Computed values

Q: What does r2SCAN+D3(BJ) give for 2H-gallium(II) sulfide?
A: The volume is 21.6 Å³/atom.
In experiments on it, the volume is 21.57 Å³/atom (diffraction).

Task: estimate the PET-MAD-S 1.6 (machine-learned potential) result for Al₅InP₂As₃Sb (Cm).
Answer: volume 23.9 Å³/atom

Q: What does MACE-MPA-0 (machine-learned potential) give for Mg₂Zn₃CdO₆ (Cm)?
A: The volume is 13.0 Å³/atom.

Task: estimate the PBEsol result for molybdic oxide (MoO₃) (P4/nmm).
Answer: volume 14.0 Å³/atom
In the lab, MoO3 (Pnma) shows a volume of 12.68 Å³/atom (diffraction).

Q: What does Stillinger-Weber (force field) give for Zn₃S₂Se (R3m)?
A: The volume is 20.9 Å³/atom.

Q: What does PET-MAD-S 1.6 (machine-learned potential) give for AuAgI₂ (R3m)?
A: The volume is 34.8 Å³/atom.

Q: What does GFN1-xTB (tight binding) give for ordered Ge₀.₂₅Si₀.₇₅ (Cm)?
A: The volume is 23.4 Å³/atom.

Task: estimate the PBE+D3(BJ) result for Se₂S (C2).
Answer: volume 23.9 Å³/atom

Task: estimate the WC result for germanium (Ge).
Answer: volume 23.0 Å³/atom
In experiments on it, the volume is 22.64 Å³/atom (298 K, diffraction).

Task: estimate the PET-OMAD-S (machine-learned potential) result for Ga₃P₂Sb (P3m1).
Answer: volume 22.7 Å³/atom

Task: estimate the SevenNet-0 (machine-learned potential) result for CoPd (P4/mmm).
Answer: volume 13.4 Å³/atom

Task: estimate the LDA result for AlBP₂ (P4̄m2).
Answer: volume 15.4 Å³/atom

Q: What does SevenNet-0 (machine-learned potential) give for CdMgAlGa3O8 (R3m)?
A: The volume is 11.1 Å³/atom.

Task: estimate the PBE+D3(BJ) result for cesium metaarsenite (CsAsO₂) (Pbcm).
Answer: volume 22.0 Å³/atom

Task: estimate the PET-MAD-S 1.6 (machine-learned potential) result for Cd2SSe (Pmn21).
Answer: volume 27.0 Å³/atom

Task: estimate the PET-OMat-S (machine-learned potential) result for pyrite platinum diphosphide.
Answer: volume 15.8 Å³/atom
In experiments on it, the volume is 15.40 Å³/atom (diffraction).